Calculated properties

[r²SCAN] orthorhombic ThNi intermetallic (No. 62): unit-cell edge length a = 14.15 Å, length of lattice vector b = 4.234 Å, c-axis lattice parameter = 5.754 Å, density = 11.20 g/cm³, mean nearest-neighbor separation = 2.817 Å, shortest interatomic distance = 2.760 Å; vs experimental value: a = 14.146, b = 4.286, c = 5.702 Å (diffraction, on the paper's own axes)
[AM05] Th2S3-type Ti2O3 (Pnma), (001) surface, 12.3 Å film (remark: doubtful: it includes the strain energy of another functional's geometry): specific surface energy = 2.0 J m⁻²
[PET-OMat-S (machine-learned potential)] rhombohedral calcium nitride Ca₂N (No. 166): mean atomic volume = 24 Å³/atom; vs experimental value: volume = 24.02 Å³/atom (298 K, diffraction)
[PBEsol] orthorhombic ordered W₀.₂₅Mo₀.₇₅C (No. 44): mean atomic volume = 10 Å³/atom